DFT (PBEsol) predicts that tetragonal Mn2RuAuSb2 [#115] (+1% uniaxial strain along [110]) has a unit-cell parameter a of 4.310 Å, a lattice constant c of 6.244 Å, a calculated density of 9.328 g/cm^3, a mean nearest-neighbour (NN) spacing of 2.622 Å, a shortest Sb–X distance (X in the first shell) of 2.595 Å and a longest center-to-vertex distance in the Sb coordination polyhedron of 3.306 Å.

r2SCAN meta-GGA gives trigonal TiCuAgF8 [#156] (at 12 GPa) a unit-cell parameter a of 6.135 Å, a lattice constant c of 3.929 Å, a calculated density of 4.815 g/cm^3, a mean nearest-neighbour (NN) spacing of 1.884 Å, a shortest F–X distance (X in the first shell) of 1.836 Å and a longest center-to-vertex distance in the F coordination polyhedron of 1.968 Å.

HSE06 hybrid DFT gives monoclinic MgAgGaTe3 [#8] a unit-cell parameter a of 14.85 Å, a unit cell dimension b of 4.433 Å, a lattice constant c of 6.448 Å, a calculated density of 5.077 g/cm^3, a mean nearest-neighbour (NN) spacing of 2.674 Å and a conventional unit-cell parameter β of 115.6 deg.

In experiments on unstrained V3B2 (P4/mbm), a = 5.746, c = 3.032 Å and the density is 5.83 g/cm³ (X-ray). r2SCAN meta-GGA predicts that V3B2 [P4/mbm] (+1.6% biaxial strain in the (001) plane) has a unit-cell parameter a of 5.797 Å, a lattice constant c of 2.980 Å, a calculated density of 5.784 g/cm^3, a mean nearest-neighbour (NN) spacing of 2.105 Å, a shortest B–X distance (X in the first shell) of 1.810 Å and a longest center-to-vertex distance in the B coordination polyhedron of 1.810 Å.

r2SCAN meta-GGA gives a two-dimensional crystal of ScSb3Se4Te2 (+1% uniaxial strain in its plane, at right angles to a shortest lattice vector) a unit-cell parameter a of 4.056 Å, a unit cell dimension b of 7.225 Å, a mean nearest-neighbour (NN) spacing of 2.784 Å, a vertical distance between the top and bottom atoms of 6.856 Å, a shortest Se–X distance (X in the first shell) of 2.675 Å and a longest center-to-vertex distance in the Se coordination polyhedron of 3.258 Å.

Measurements on WO3 (P21/c) find a density of 7.16 g/cm³ (crystalline, approximate). r2SCAN meta-GGA gives WO3 [P6/mmm] a unit-cell parameter a of 3.604 Å, a lattice constant c of 3.772 Å, a calculated density of 9.074 g/cm^3 and a mean nearest-neighbour (NN) spacing of 1.983 Å.

r2SCAN meta-GGA predicts that Zr3TiC2Sn2 [P3m1] (+2.4% uniaxial strain along [11-20]) has a unit-cell parameter a of 3.335 Å, a lattice constant c of 14.34 Å, a calculated density of 6.914 g/cm^3, a mean nearest-neighbour (NN) spacing of 2.446 Å, a shortest Ti–X distance (X in the first shell) of 2.172 Å and a longest center-to-vertex distance in the Ti coordination polyhedron of 2.219 Å.

In the lab, YVO4 (I41/a) shows a = 5.04, c = 11.24 Å (powder, X-ray diffraction). In the lab, YVO4 (I41/amd) shows a density of 4.22 g/cm³ (298 K). HSE06 hybrid DFT predicts that scheelite-type yttrium orthovanadate has a unit-cell parameter a of 5.019 Å, a lattice constant c of 11.20 Å, a calculated density of 4.799 g/cm^3, a mean nearest-neighbour (NN) spacing of 1.819 Å, a shortest O–X distance (X in the first shell) of 1.712 Å and a longest center-to-vertex distance in the O coordination polyhedron of 1.712 Å.

When SiSe2 (Ibam) is measured, a = 5.998, b = 9.669, c = 5.851 Å (diffraction, on the paper's own axes). When unstrained SiSe2 (Ibam) is measured, the density is 3.65 g/cm³. r2SCAN+D3(BJ) predicts that orthorhombic silicon diselenide (-3% biaxial strain in the (001) plane) has a unit-cell parameter a of 5.766 Å, a unit cell dimension b of 9.378 Å, a lattice constant c of 5.848 Å, a calculated density of 3.908 g/cm^3, a mean nearest-neighbour (NN) spacing of 2.279 Å and a shortest Si–X distance (X in the first shell) of 2.279 Å.

r2SCAN+D3(BJ) predicts that ZrSn3TeS7 [Pm] has a unit-cell parameter a of 8.920 Å, a unit cell dimension b of 3.669 Å, a lattice constant c of 8.981 Å, a calculated density of 4.523 g/cm^3, a mean nearest-neighbour (NN) spacing of 2.580 Å and a conventional unit-cell parameter β of 93.18 deg.

r2SCAN meta-GGA predicts that orthorhombic Ti3VO8 [#21] (-1.5% biaxial strain in the (100) plane) has a unit-cell parameter a of 5.434 Å, a unit cell dimension b of 9.341 Å, a lattice constant c of 5.261 Å, a calculated density of 4.012 g/cm^3, a mean nearest-neighbour (NN) spacing of 1.921 Å and a longest center-to-vertex distance in the O coordination polyhedron of 1.975 Å.

r2SCAN meta-GGA gives Cd2ZnSSe2 [Cmc21] a unit-cell parameter a of 12.57 Å, a unit cell dimension b of 7.205 Å, a lattice constant c of 6.741 Å, a calculated density of 5.223 g/cm^3 and a mean nearest-neighbour (NN) spacing of 2.451 Å.